[PET-OMat-S (machine-learned potential)] ZrNb5CN5 (P3m1), uniaxially strained by +2% along [11-20]: average volume per atom = 11.3 A^3/atom
[GGA-PBE] In2GaAl3N6 (P3m1): average volume per atom = 12.6 A^3/atom
[MACE-MPA-0+D3(BJ) (machine-learned potential)] TiSn2S5Se (P3m1), uniaxially strained by +0.75% along [0001]: average volume per atom = 21.9 A^3/atom
[SevenNet-0 (machine-learned potential)] CrW3C2N2 (Fmm2): average volume per atom = 10.1 A^3/atom
[PBE+D3(BJ)] Ga4TeSe2S (P3m1), P3m1 order with 12% unlike pairs: average volume per atom = 25.2 A^3/atom
[rev-vdW-DF2] PbGeSSe (Pm): average volume per atom = 25.5 A^3/atom
[GGA-PBE] Y3TaO7 (Cmcm): average volume per atom = 13.4 A^3/atom; vs observed: Y3TaO7 (C2221): volume 13.17 Å³/atom (diffraction)
[PET-OMat-S (machine-learned potential)] Mo5Ge3 (I4/mcm): average volume per atom = 15.3 A^3/atom
[MACE-MPA-0 (machine-learned potential)] AlCNi3 (Pm-3m), -1.5% biaxial strain in the (001) plane: average volume per atom = 10.5 A^3/atom
[GGA-PBEsol] H2CdGeO4 (Pm), -3% biaxial strain parallel to (001): average volume per atom = 8.6 A^3/atom
[GGA-PBEsol] HfSi5N8 (Pm): average volume per atom = 11.4 A^3/atom
[PET-MAD-S 1.6 (machine-learned potential)] HfZrTi2S8 (P422): average volume per atom = 19.6 A^3/atom